Calculated properties

formula; symmetry; theory; theoretical bandgap [eV]; lab value
ordered KBr0.2Cl0.8; R-3m; HSE06; 5.89; -
C8H8N8O7; P-1; HSE06; 3.02; -
NaBaLaCl6; P-31c; r2SCAN+rVV10; 5.27; -
Ba6Bi2AsN; P21/c; r2SCAN+rVV10; 0.85; -
Na3Cr2ZrSe6; C2/m; r2SCAN; 0.00; -
BaVTe3; Cmc2_1; HSE06; 0.00; -
CuSb2F8; C2/m; HSE06; 3.56; -
γ-MgAgSb; -; HSE06; 0.00; MgAgSb (I-4c2): band gap = 0.16 eV (estimate from experiment)